crystal  space group  case  functional  mean atomic volume [Å³/atom]  experimental value
TaMnB3  Cmcm  without spin polarization  r2SCAN  9  -
SrSmCoO4  I4mm  -  r²SCAN+U  12  -
HfSnO3  Pbam  -  HSE06  14  -
Pd6Ag3Ge  P21/m  -  r2SCAN  16  -
Zr9Ta9C14  C2/m  without spin polarization  r2SCAN  13  -
Cd7P10  Fdd2  -  r²SCAN+rVV10  22  volume 21.49 Å³/atom (diffraction)
Y2ZrO5  Pnma  -  PBE0  12  -
SrNiSn3  I4mm  -  r2SCAN  25  volume 24.44 Å³/atom (diffraction)
B11 ZrAg  P4/nmm  -  r2SCAN  20  volume 19.85 Å³/atom (diffraction)
Y7HfSi8O28  P1  -  r2SCAN  13  -
Pb15OsTe24  P1  -  r²SCAN+rVV10  33  -
Y3O4Cl  Cmcm  -  r2SCAN  17  -
TiTc2Sb  Fm-3m  -  r²SCAN+rVV10  16  -
Zn8CrTi7N16  P1  -  r2SCAN  12  -
Cs2PdAuBr6  I4/mmm  -  r²SCAN+rVV10  30  -
Tl2Ba3O6  I4/mmm  -  r²SCAN+rVV10  18  -